orthorhombic As3SbSe6 (Pmc21) / rev-vdW-DF2 / V/N 25 Å^3/atom
triclinic AlIn2Se3 (P1) / HSE06+D3 / V/N 28 Å^3/atom
rhombohedral Nb3NiTa2 (R-3m) / HSE06 hybrid DFT / V/N 17 Å^3/atom
tetragonal ordered Zr0.2Ti0.8 (I4/m) / EAM (force field) / V/N 19 Å^3/atom
cubic Co2FeGe (Fm-3m) / PET-OMat-S (machine-learned potential) / V/N 12 Å^3/atom
hexagonal AlCMoTi (P63mc) / r2SCAN meta-GGA / V/N 13 Å^3/atom
L12 Pd3Ti (Pm-3m) / EAM (force field) / V/N 16 Å^3/atom; vs measured: volume = 13.94 Å³/atom (diffraction)
orthorhombic Hg3InMg3Tl2Y3 (Imm2) / r2SCAN meta-GGA / V/N 24 Å^3/atom
monoclinic Al5CoNiTi4 (Pm) / DFT (PBEsol) / V/N 15 Å^3/atom
Li4BaAs2 (R-3m) / DFT (PBEsol) / V/N 20 Å^3/atom
rhombohedral Al9CoNi5 (R3) / MEAM (force field) / V/N 14 Å^3/atom
tetragonal Br2Cl4Cs2Ru (I4/mmm) / DFT-LDA / V/N 27 Å^3/atom
monoclinic GeSSe (P21/c) / SevenNet-l3i5+D3(BJ) (machine-learned potential) / V/N 25 Å^3/atom
orthorhombic OS2Sr (Aea2) / DFT (PBEsol) / V/N 22 Å^3/atom
hexagonal Ca2Ga6Y (P6/mmm) / DFT-LDA / V/N 20 Å^3/atom
monoclinic GaPd6Sr2 (C2/m) / HSE06 hybrid DFT / V/N 19 Å^3/atom